First-principles data

formula & space group & expt. & functional & result \\
\hline
hexagonal VMo2N3 & P-6m2 & - & PBEsol & crystallographic density Dx 8.373 g cm⁻³; mean nearest-neighbour (NN) spacing 2.117 angstrom; unit-cell parameter a 2.809 angstrom; unit cell dimension c 8.265 angstrom; average nearest-neighbor distance at the 6-coordinate Mo site 2.150 angstrom \\
tetragonal Mn6Mg2CN & P4/mmm & - & PBE & crystallographic density Dx 5.831 g cm⁻³; mean nearest-neighbour (NN) spacing 2.080 angstrom; unit-cell parameter a 3.859 angstrom; unit cell dimension c 7.729 angstrom; average nearest-neighbor distance at the 12-coordinate Mg site 2.730 angstrom \\
MnFe2Pd4Ni5 & Pmmm & - & PBEsol & crystallographic density Dx 9.979 g cm⁻³; mean nearest-neighbour (NN) spacing 2.535 angstrom; unit-cell parameter a 3.644 angstrom; b 3.669 angstrom; unit cell dimension c 11.03 angstrom; average nearest-neighbor distance at the 12-coordinate Pd site 2.607 angstrom \\
tetragonal CuCoNi & I4mm & - & PBEsol & crystallographic density Dx 9.372 g cm⁻³; mean nearest-neighbour (NN) spacing 2.425 angstrom; unit-cell parameter a 2.461 angstrom; unit cell dimension c 10.60 angstrom; average nearest-neighbor distance at the 12-coordinate Cu site 2.498 angstrom \\
cubic SnSTe & F-43m & - & PBE & crystallographic density Dx 5.184 g cm⁻³; mean nearest-neighbour (NN) spacing 2.746 angstrom; unit-cell parameter a 11.26 angstrom; average nearest-neighbor distance at the 3-coordinate Sn site 2.617 angstrom \\
cubic HfNbC2 & Fd-3m & - & PBE & crystallographic density Dx 10.34 g cm⁻³; mean nearest-neighbour (NN) spacing 2.269 angstrom; unit-cell parameter a 9.122 angstrom \\
tetragonal MnPt4 & I4/mmm & - & PBE & crystallographic density Dx 18.17 g cm⁻³; mean nearest-neighbour (NN) spacing 2.734 angstrom; unit-cell parameter a 2.797 angstrom; unit cell dimension c 19.52 angstrom; average nearest-neighbor distance at the 12-coordinate Pt site 2.800 angstrom \\
rock salt lead selenide & - & density 8.15 g/cm³ (300 K), a = 6.14 Å (rock salt, 298 K) & rev-vdW-DF2 & crystallographic density Dx 8.091 g cm⁻³; mean nearest-neighbour (NN) spacing 3.085 angstrom; unit-cell parameter a 6.170 angstrom; shortest interatomic distance involving Pb 3.085 angstrom \\
rhombohedral MoSiC2 & R3m & - & PBEsol & crystallographic density Dx 5.352 g cm⁻³; mean nearest-neighbour (NN) spacing 1.924 angstrom; unit-cell parameter a 3.092 angstrom; unit cell dimension c 16.65 angstrom; average nearest-neighbor distance at the 4-coordinate Mo site 2.039 angstrom \\
orthorhombic ordered HgSe0.5Te0.5 & Pmc2_1 & - & PBEsol & crystallographic density Dx 7.942 g cm⁻³; mean nearest-neighbour (NN) spacing 2.706 angstrom; unit-cell parameter a 4.479 angstrom; b 7.730 angstrom; unit cell dimension c 7.340 angstrom; average nearest-neighbor distance at the 6-coordinate Hg site 3.275 angstrom \\
hexagonal MnPd3B2C2 & P-6m2 & - & LDA & crystallographic density Dx 8.779 g cm⁻³; mean nearest-neighbour (NN) spacing 1.919 angstrom; unit-cell parameter a 3.324 angstrom; unit cell dimension c 8.300 angstrom; average nearest-neighbor distance at the 6-coordinate Pd site 2.241 angstrom \\
orthorhombic MnRu3 & Cmmm & - & PBE & crystallographic density Dx 10.69 g cm⁻³; mean nearest-neighbour (NN) spacing 2.573 angstrom; unit-cell parameter a 2.775 angstrom; b 4.529 angstrom; unit cell dimension c 8.856 angstrom; average nearest-neighbor distance at the 8-coordinate Ru site 2.646 angstrom \\
Ca2Mn3O8 & C2/m & a = 11.008, b = 5.84, c = 4.937 Å (4 K, neutron powder diffraction, on the paper's own axes) & PBEsol & crystallographic density Dx 4.202 g cm⁻³; mean nearest-neighbour (NN) spacing 1.934 angstrom; unit-cell parameter a 10.95 angstrom; b 5.808 angstrom; unit cell dimension c 4.919 angstrom; angle between the a and c axes of the conventional cell 109.6 degrees \\
MnSiF6 & P4/mmm & - & rev-vdW-DF2 & crystallographic density Dx 2.802 g cm⁻³; mean nearest-neighbour (NN) spacing 1.802 angstrom; unit-cell parameter a 3.802 angstrom; unit cell dimension c 8.080 angstrom; average nearest-neighbor distance at the 4-coordinate Mn site 1.901 angstrom \\
purple plague (AuAl2) & Fm-3m & density 7.5 g/cm³ (C1), a = 6 Å (face-centred cubic) & PBE & crystallographic density Dx 7.501 g cm⁻³; mean nearest-neighbour (NN) spacing 2.623 angstrom; unit-cell parameter a 6.057 angstrom; average nearest-neighbor distance at the 8-coordinate Au site 2.623 angstrom \\
trigonal Ga3N2As & P3m1 & - & PBE & crystallographic density Dx 5.643 g cm⁻³; mean nearest-neighbour (NN) spacing 2.051 angstrom; unit-cell parameter a 3.471 angstrom; unit cell dimension c 8.804 angstrom; average Ga-site bond length (first coordination sphere) 2.055 angstrom \\